r2SCAN meta-GGA gives intermetallic Ta3V in No. 225 a lattice constant a of 6.477 Å, a density of 14.51 g/cm³, a mean distance to the nearest neighbour of 2.805 Å and a shortest distance between two atoms of 2.805 Å.
r2SCAN meta-GGA gives Se substituting for S in CsCu3S2 in P-3m1 (1 in 12) (remark: doubtful) a lattice constant c of 6.746 Å.
PET-OMat-S (machine-learned potential) predicts that Mg substituting for vanadium in intermetallic VIr3 in No. 221 (sublattice concentration 1/8) has a substitution energy of 0.8 eV.
DFT (PBEsol) predicts that SrFeO6I(11-20) in No. 149 (t_film = 10.4 Å) (remark: not the ground state) has an electron affinity of 5.6 eV.
r2SCAN meta-GGA gives a neutral native Se interstitial in manganese selenide in No. 119 (32-site supercell) a net spin moment of the cell of 0.000 μB and a largest spin moment on one atom of 4.426 μB.
r2SCAN meta-GGA gives S substituting for As (6-fold site) in strontium calcium zinc arsenide SrCaZnAs2 in No. 36 (sublattice concentration 1/12) a lattice constant a of 4.307 Å, a lattice constant b of 16.43 Å, a lattice constant c of 7.072 Å, a mean distance from the doped site to its 2 nearest neighbours of 2.585 Å and a change in volume per atom of -0.285 %.
HSE06 hybrid DFT predicts that the (100) facet of calcium germanide CaGe3 in No. 139 (t_film = 7.6 Å) has a work function of 3.5 eV.
HSE12 gives intermetallic Ti2MoAl3(100) in No. 65 (t_film = 6.1 Å) a calculated band gap of 0.0 eV.
r2SCAN+SOC predicts that Hf2ZrIrAu2Al3(010) in No. 38 (t_film = 17.5 Å) has a work function of 3.7 eV.
r2SCAN+rVV10 predicts that the (110) surface of InGaSb2 in I-42d (13.4 Å film) (remark: doubtful: it includes the strain energy of another functional's geometry) has a surface energy of 0.6 J/m².
r2SCAN meta-GGA gives the (10-10) surface of TaCrN in P31m (4.4 Å film) a calculated band gap of 0.0 eV.
HSE06 hybrid DFT predicts that intermetallic NiCu2Sn4(010) in No. 12 (t_film = 4.1 Å) has a density of states within about 0.2 eV of the Fermi level of 0.383 states/eV per atom.
HSEsol predicts that intermetallic Y3Sc2 in No. 166 has a density of states within about 0.4 eV of the Fermi level of 1.300 states/eV per atom.
r2SCAN meta-GGA predicts that InGa3Se4Te2 in No. 8 has a lattice constant a of 13.26 Å, a lattice constant b of 4.056 Å and a lattice constant c of 11.88 Å.
r2SCAN-L predicts that Co substituting for Fe in V6FeIr in Pm-3 (1 in 4) has a density of states within about 0.4 eV of the Fermi level of 0.806 states/eV per atom.
DFT (PBEsol) predicts that a neutral Cu vacancy defect (next to 2 Ag, 6 Co and 4 Cu) in intermetallic Co3Ag2Cu3 in No. 8 (24-atom supercell, elemental reference states) has a formation energy of 1.4 eV.
HSE03 gives the (010) facet of cesium vanadium chloride CsVCl6 in No. 12 (t_film = 17.2 Å) an ionization energy of 7.8 eV.
r2SCAN+SOC gives the (001) surface of MgY6Ru5 in Immm (21.6 Å film) a work function of 3.5 eV.
r2SCAN meta-GGA predicts that Cd4S3Se in No. 115 has a lattice constant a of 4.204 Å and a lattice constant c of 11.86 Å.
DFT-LDA predicts that intermetallic AuHf(001) in No. 129 (t_film = 6.3 Å) has a work function of 3.6 eV.
PET-OMat-S (machine-learned potential) gives zinc-blende beryllium selenide in No. 216 a volume of 17 Å³ per atom.
HISS predicts that tritin tetroxide in No. 14 has a calculated widest gap near the Fermi level of 2.754 eV and a calculated gap between filled and empty levels of 2.754 eV. Experiment gives Sn3O4 (P21/c) a band gap of 2.46 eV (powder, nanostructure, UV-vis diffuse reflectance).
r2SCAN meta-GGA gives the (110) surface of TaNbWRu in F-43m (9.0 Å film) a mean distance to the nearest neighbour of 2.679 Å, a distance between the film's outermost nuclei of 6.695 Å and a shortest distance between two atoms of 2.626 Å.
r2SCAN+D3(BJ) gives a sheet of Ga2S3 in Cmc21 (2 layers) an ionization energy of 6.9 eV.
DFT (PBEsol) predicts that Ga substituting for vanadium in tetragonal lanthanum vanadate (sublattice concentration 1/6) has a net spin moment of the cell of 2 μB and a largest spin moment on one atom of 0.338 μB.
r2SCAN meta-GGA predicts that a neutral N vacancy defect in Y4N2S2Se in No. 12 (27-atom supercell, elemental reference states) has a formation energy of 3.8 eV.
DFT (PBEsol) predicts that the (110) facet of scandium zirconium nitride ScZrN2 in No. 123 (t_film = 9.0 Å) (remark: doubtful) has a work function of 2.3 eV.
r2SCAN+D3(BJ) gives As substituting for S (site 3 of 4) in Sn5S8Se2 in No. 164 (sublattice concentration 1/24) a lattice constant a of 3.713 Å, a lattice constant c of 29.70 Å, a mean distance from the doped site to its 3 nearest neighbours of 2.657 Å and a change in volume per atom of -0.038 %.
DFT (PBEsol) gives intermetallic TiAu2Al(110) in No. 123 (t_film = 6.5 Å) a magnetic moment of 0.0 μB per atom.
TM predicts that the cadmium zinc telluride CdZn5Te6 in No. 115 has a calculated widest gap near the Fermi level of 1.331 eV and a calculated gap between filled and empty levels of 1.331 eV.
r2SCAN meta-GGA gives In substituting for Y (next to 2 B and 4 Se) in Y5BSe4 in No. 87 (sublattice concentration 1/15) a lattice constant a of 9.099 Å, a lattice constant c of 5.653 Å, a mean distance from the doped site to its 6 nearest neighbours of 2.915 Å and a change in volume per atom of 0.614 %.
rev-vdW-DF2 predicts that Lu substituting for Y (15-fold site) in intermetallic Y5AgZn2 in No. 69 (sublattice concentration 1/20) (remark: doubtful: it includes the strain energy of another functional's geometry) has a substitution energy of 0.1 eV.